DFT results

Experimentally, PbTiO3 (I4/m) has a volume of 14.65 Å³/atom (293 K, diffraction). Calculations on pre-perovskite PbTiO3 (I4/m) with r2SCAN+rVV10 yield a volume of 14.4 Å³/atom.